DFT results

- orthorhombic La4Pt3Ge2Te2 (Imm2): DFT-PBE atomic volume 26.0 Å3/atom
- orthorhombic VO2 (Cmcm): r2SCAN+U maximum local magnetic moment 0.95 Bohr magnetons, net magnetization 0.21 T, E(lowest non-FM order) − E(FM) 12 meV per magnetic atom
- orthorhombic Tl2Cd3Te4 (Ibam): r2SCAN+rVV10 E_form -0.40 eV per atom
- monoclinic MnAsO4 (C2/c): the learned potential PET-OMATPES, at its own relaxed structure and not DFT's volume after relaxation with a machine learning potential 11.74 Å3/atom, ML-potential energy of formation for structures optimised with the same potential -1.638 eV per atom, ΔE_MLIP vs. competing phases (all phases MLIP-relaxed) 22 meV per atom [observed: MnAsO4 (P21/c): volume = 11.89 Å³/atom (293 K, diffraction)]
- Li6PdBr8 (Fm-3m): DFT-r2SCAN maximum local magnetic moment 1.15 Bohr magnetons, net magnetization 0.00 T, E(lowest non-FM order) − E(FM) -27 meV per magnetic atom
- CoSnF6 (R-3): r2SCAN+U ρ 4.52 g/cc, energy relative to competing phases -73 meV per atom
- orthorhombic Sc3Co2ZnC3 (Cccm): DFT-r2SCAN magnetic moment 0.00 μB/atom
- tetragonal BaNdMo2O6 (P4/mmm): DFT-PBE atomic volume 13.2 Å3/atom
- Ta2VSn (P42/mmc): DFT-r2SCAN atomic volume 17.8 Å3/atom
- cubic Cs2NaCeF6 (Fm-3m): DFT-r2SCAN E_form -3.53 eV per atom
- orthorhombic RbAg3Br4 (Pmn21): DFT-r2SCAN atomic volume 33.5 Å3/atom
- chalcopyrite LiGaTe2: the RPA on the volume (on PBEsol's orbitals) RPA equilibrium volume 29.37 Å3/atom